* KAuS in Cmcm: HSE (remark: without LO-TO splitting) highest optical phonon frequency at Γ 345 cm-1
* Ca2LuAsO6 in R-3: r²SCAN (remark: without LO-TO splitting) highest optical phonon frequency at Γ 780 cm-1
* α-boron oxide: r²SCAN (remark: without LO-TO splitting) highest optical phonon frequency at Γ 1481 cm-1
* KMgBr3 in Cmcm: r²SCAN+rVV10 (remark: without LO-TO splitting) highest optical phonon frequency at Γ 267 cm-1
* titanium dioxide in P21/c: r²SCAN (remark: without LO-TO splitting) highest optical phonon frequency at Γ 822 cm-1; vs lab value: TiO2 (rutile, P42/mnm): highest zone-centre phonon = 826 cm⁻¹ (Raman)
* bismuth selenide in C2/m: r²SCAN+rVV10 (remark: without LO-TO splitting) highest optical phonon frequency at Γ 170 cm-1; vs lab value: Bi2Se3 (R-3m): highest zone-centre phonon = 173 cm⁻¹ (Raman)
* WO(SeO3)2 in P1: r²SCAN+rVV10 (remark: without LO-TO splitting) highest optical phonon frequency at Γ 967 cm-1
* corundum-type gallium oxide: r²SCAN (remark: without LO-TO splitting) highest optical phonon frequency at Γ 700 cm-1; vs lab value: Ga2O3 (corundum, R-3c): highest zone-centre phonon = 686.7 cm⁻¹ (film, Raman scattering)
* sodium tetrafluoroaluminate in Pnma: r²SCAN (remark: without LO-TO splitting) highest optical phonon frequency at Γ 745 cm-1
* sodium tantalate in R3c: r²SCAN+rVV10 (remark: without LO-TO splitting) highest optical phonon frequency at Γ 959 cm-1
* Rb2LiCl3 in P4/nmm: r²SCAN+rVV10 (remark: without LO-TO splitting) highest optical phonon frequency at Γ 488 cm-1
* AgBTe2 in I-42d: r²SCAN+rVV10 (remark: without LO-TO splitting) highest optical phonon frequency at Γ 524 cm-1
* AsTeI in C2/m: r²SCAN+rVV10 (remark: without LO-TO splitting) highest optical phonon frequency at Γ 218 cm-1
* Ag2BrCl in P4/mmm: r²SCAN (remark: without LO-TO splitting) highest optical phonon frequency at Γ 157 cm-1
* InSiTe3 in R-3: r²SCAN+rVV10 (remark: without LO-TO splitting) highest optical phonon frequency at Γ 485 cm-1
* NiHfSe2 in P3m1: r²SCAN (remark: without LO-TO splitting) highest optical phonon frequency at Γ 242 cm-1